Simulation summary

Compound & Space group & System & Functional & Remark & Result & measured \\
\hline
tetragonal O$_{6}$Pb$_{2}$TiZr & P4/mmm & - & HSE06 & - & computed band-gap energy 3.32 eV & - \\
GeSe$_{4}$Sn & - & two-dimensional crystal, in-plane ε$_{xx}$ = ε$_{yy}$ = +0.8% & LDA & - & E$_{vac}$ − E$_{CBM}$ 5.74 eV & - \\
hexagonal NiTe & P6$_{3}$/mmc & in the CrTe lattice & vdW-DF-C09 & - & lowest ω$_{opt}$(Γ) (< 0 if imaginary) 41.81 cm⁻¹ & - \\
SnI4 & P-43m & - & GW (G0W0@PBE) & - & computed band-gap energy 2.53 eV & SnI4 (Pa-3): optical gap 2.6 eV (film, UV-vis absorption) \\
SnSi2O6 & C2 & - & HSE06@PBE & - & computed band-gap energy 5.22 eV & - \\
trigonal Al$_{2}$CdHfO$_{6}$ & P$\bar{3}$m1 & +3% (0001) biaxial strain & PBE & - & static k value 17.9 & - \\
LuZnAlC2 & P-4m2 & - & PET-OMAD-S (machine-learned potential) & - & atomic volume 13.8 Å³/atom & - \\
hexagonal InTe & P6$_{3}$/mmc & in the InSe lattice & PBE+D3(BJ) & - & compression modulus 59 GPa & InTe (I4/mcm): bulk modulus 28.7 GPa (high-pressure diffraction) \\
MgHgS2 & R3m & - & PBE+D3 & - & atomic volume 24.4 Å³/atom & - \\
orthorhombic AlGa$_{3}$Sb$_{4}$ & Amm2 & - & LDA & - & atomic volume 28.0 Å³/atom & - \\
tetragonal Hf$_{3}$O$_{8}$Zr & P$\bar{4}$m2 & - & PBEsol & - & atomic volume 10.9 Å³/atom & - \\
Pb4SnS3Te2 & I4mm & -1% uniaxial strain along [110] & LDA & doubtful: the gap is so narrow that the bands may be crossed or inverted & computed band-gap energy 0.04 eV & - \\